Simulation summary

Compound; Symmetry; Case; Theory; Remark; Result; observed
PbWSe4; P2/m; -; LDA; -; mean atomic volume 23.7 A^3/atom; -
CuBiCl4; C2/m; -; PBE+D4; -; formation energy from the elements -0.79 eV per atom; -
W4S5Se3; Pm; ε_biax = +3% in the (001) plane, all other strains zero; PBE+D3(BJ); -; "directionally averaged hole effective mass (harmonic mean) 0.641 mₑ; elastic strain energy 26.09 meV/atom; average of the two in-plane principal stresses (tension taken as positive) 7.359 GPa"; -
fluorite-type CoSi2; Fm-3m; biaxially strained by +1% in the (001) plane; SevenNet-l3i5 (machine-learned potential); -; mean atomic volume 12.9 A^3/atom; unstrained CoSi2 (Fm-3m): volume 12.87 Å³/atom (diffraction)
HfMoSe4; P-6m2; at 6 GPa; r2SCAN; -; DOS at the Fermi level 0.190 states/eV per atom; -
MgGeO2I2; Pmm2; -; LDA; -; N(E) within ~0.2 eV of EF 0.378 states/eV per atom; -
HfTi4C2N3; Imm2; -; PBE; -; mean atomic volume 10.3 A^3/atom; -
cubic AlP; -; -; GFN1-xTB (tight binding); -; bulk elastic modulus 70 GPa; bulk modulus 95 GPa
MnPd; C2/m; -; SCAN; -; magnetic moment 0.00 μB per atom; -
CoCrNiO4; Imma; -; PBE+U; -; formation energy from the elements -1.67 eV per atom; -
Si3P4; P63/m; -; PET-OMat-S (machine-learned potential); -; "Hill shear modulus 30.81 GPa; Hill-averaged Young's modulus 81.41 GPa; elastic modulus C11 113.7 GPa; elastic modulus C12 64.52 GPa; elastic modulus C13 49.41 GPa; elastic modulus C33 129.5 GPa"; -
CHfSiO6; P1; biaxially strained by +3% in the (100) plane; PBEsol; doubtful; directionally averaged hole effective mass (harmonic mean) 2.460 mₑ; -
VMoN2; P-3m1; +2% strain applied along the [0001] axis; r2SCAN; -; "a-axis lattice constant 2.792 Å; c lattice constant 5.578 Å; density 7.715 g/cm^3; mean nearest-neighbour distance 2.102 Å; minimum distance from V to its nearest neighbors 2.072 Å; largest V–ligand distance in the first coordination shell 2.072 Å"; -
ReSeTe; -; sheet; RPBE; -; electron work function 4.02 eV; -
RuV2NbO8; Cm; +2.25% uniaxial strain along [001]; PBEsol; -; magnetic moment 0.09 μB per atom; -
Ba3SnTi2O9; P4/mmm; biaxially strained by -1% in the (100) plane; PBE0+D3(BJ)-ATM; -; theoretical E_gap 3.95 eV; -
CoNiSi4; R-3m; biaxially strained by -0.8% in the (0001) plane; PBEsol; -; "N(E) within ~0.4 eV of EF 0.194 states/eV per atom; elastic strain energy 2.079 meV/atom; average of the two in-plane principal stresses (tension taken as positive) -3.143 GPa"; -
Zr2NiZnAl2; C2/m; -; PBE; -; N(E) within ~0.2 eV of EF 0.733 states/eV per atom; -
TaVCN; R3m; -; PBE; -; mean atomic volume 10.0 A^3/atom; -
TiSSe; P-3m1; -; PBE+D3(BJ); -; mean atomic volume 19.1 A^3/atom; -
Mo2SSe3; P-6m2; -; PET-MAD-S 1.6+D3(BJ) (machine-learned potential); -; mean atomic volume 19.9 A^3/atom; -
Zr3CN2; P-3m1; +2.25% strain applied along the [1-100] axis; PBEsol; -; "N(E) within ~0.2 eV of EF 0.296 states/eV per atom; elastic strain energy 7.265 meV/atom; uniaxial stress σ (positive in tension) 8.698 GPa"; -
Pt; -; -; PBE; -; "N(E) within ~0.2 eV of EF 1.869 states/eV per atom; average band velocity magnitude at EF 4.131 10⁵ m/s"; -
Hf3Co4Ni2Si6; F222; -; PBEsol; -; N(E) within ~0.4 eV of EF 0.629 states/eV per atom; -
ZrMn2 Laves phase; -; AFM stacking of FM (11-20) layers; PBEsol; -; "N(E) within ~0.4 eV of EF 1.396 states/eV per atom; maximum atom-resolved spin moment 0.018 Bohr magnetons; E − EFM (FM-initialized reference) 2.59 meV per Mn atom"; -
CoC; Pnma; -; r2SCAN; -; mean atomic volume 8.3 A^3/atom; -
NiAgIn; P63/mmc; lattice parameters set to NiCuIn values; PBEsol; -; "N(E) within ~0.2 eV of EF 0.451 states/eV per atom; maximum atom-resolved spin moment 0.000 Bohr magnetons"; -
AlGa3N2P2; P3m1; biaxially strained by +1.6% in the (0001) plane; PBEsol; -; lattice strain Δd/d0 of the (0001) planes -0.778 %; -
CoSO4; Cmcm; under 3 GPa pressure; PBE; -; magnetic moment 0.50 μB per atom; -
Hf2TiN3; P2/m; -; PW91; -; theoretical E_gap 0.00 eV; -
NaLaHf2O6; P4/mmm; lattice parameters set to NaLaTi2O6 values; PBE; -; theoretical E_gap 3.76 eV; -
RbInH4; I-4m2; -; PBEsol; doubtful; theoretical E_gap 3.17 eV; -